We ran PBE on tetragonal NbBe<sub>12</sub> intermetallic in I4/mmm, tetragonal and found that its crystal density is 2.96 g/cm3, its energy relative to the most stable decomposition products is -4 meV/atom, its atomization energy per atom is 4.13 eV per atom and its electronic DOS g(E<sub>F</sub>) is 0.22 per eV per atom. Experiment gives it a density of 2.9 g/cm³ (tetragonal).
When triclinic CsTl<sub>4</sub>F<sub>5</sub> (cesium thallium fluoride) in P-1, triclinic is calculated with PET-MAD, harmonic (on a structure that the potential relaxed and DFT didn't), the MLIP-predicted lowest ω<sub>opt</sub>(Γ) (< 0 if imaginary) is 24 cm⁻¹, the highest Γ-point phonon frequency without LO-TO splitting (machine-learning potential) is 268 cm⁻¹, the lowest vibrational wavenumber among modes that double the unit cell (machine-learned force field, negative when imaginary) is 12 cm⁻¹, the largest imaginary phonon frequency from a machine-learning potential (given as negative, 0 if none) is 0 cm⁻¹, the phonon ω<sub>max</sub> (MLIP) is 289 cm⁻¹ and the ⟨ω<sub>ph</sub>⟩ (ML potential) is 107 cm⁻¹.
When orthorhombic ThIn intermetallic in Cmcm, orthorhombic is calculated with r2SCAN, the volume is 30.3 Å^3/atom. In the lab, ThIn (Pbcm) shows a volume of 29.22 Å³/atom (diffraction).
We ran HSE06 on Ca4Zr3TiO12 in P-1 and found that its E<sub>form</sub> is -3.37 eV per atom.
When cubic BaHg intermetallic in Pm-3m, cubic is calculated with r2SCAN, the crystal density is 7.77 g/cm3, the atomization energy per atom is 1.84 eV per atom and the electronic DOS g(E<sub>F</sub>) is 0.69 per eV per atom.
We ran r2SCAN on rhombohedral CuFeF<sub>6</sub> (copper iron fluoride) in R-3, rhombohedral and found that its E<sub>form</sub> is -2.16 eV per atom.
We ran r2SCAN on orthorhombic LuFeCo intermetallic in Cmcm, orthorhombic and found that its maximum local magnetic moment is 2.69 μB, its magnetic polarization J is 0.86 T, its Fermi-level spin polarization magnitude is 30 % and its E(lowest non-FM order) − E(FM) is 128 meV per magnetic atom.
When Li4Cu2PdO5 in Pmmm is calculated with r2SCAN, the maximum local magnetic moment is 0.57 μB, the magnetic polarization J is 0.00 T and the E(lowest non-FM order) − E(FM) is -135 meV per magnetic atom.
We ran r2SCAN on Cs2Pb3F14 in C2/m and found that its magnetization M is 0.00 μB/atom.
When orthorhombic BaCaSn intermetallic in Pnma, orthorhombic is calculated with r²SCAN+rVV10, the shear elastic modulus is 20 GPa and the E-modulus is 50 GPa.
When monoclinic CaCrF<sub>5</sub> (calcium chromium fluoride) in C2/c, monoclinic is calculated with a study of an altermagnet's splitting in HSE06 (with r²SCAN+U's k-mesh correction), the mean AM spin splitting at the HSE06 level is 0.015 eV.
We ran HSE06 on KPdF3 in Pnma and found that its magnetization M is 0.00 μB/atom.
When tetragonal BaPd<sub>2</sub>As<sub>4</sub> (barium palladium arsenide) in I4/mmm, tetragonal is calculated with r2SCAN, the E<sub>form</sub> is -0.57 eV per atom.
When monoclinic Ba(NH<sub>2</sub>)<sub>2</sub> in C2/m, monoclinic is calculated with G0W0 with the Bethe-Salpeter equation (from r²SCAN), the theoretical G0W0+BSE optical gap is 4.10 eV, the energy of the lowest-lying direct excitonic state at the G₀W₀+BSE level is 4.10 eV and the theoretical exciton binding energy included in the optical gap is 0.57 eV.
When hexagonal CoAuO<sub>2</sub> (cobalt gold oxide) in P6<sub>3</sub>/mmc, hexagonal is calculated with r²SCAN+U, the shear elastic modulus is 77 GPa and the E-modulus is 206 GPa.
When cubic LiNi<sub>7</sub> intermetallic in Fm-3m, cubic (transition: Curie) is calculated with PBE force theorem, Monte Carlo, the Curie temperature T<sub>C</sub> from force-theorem exchange parameters is 313 K.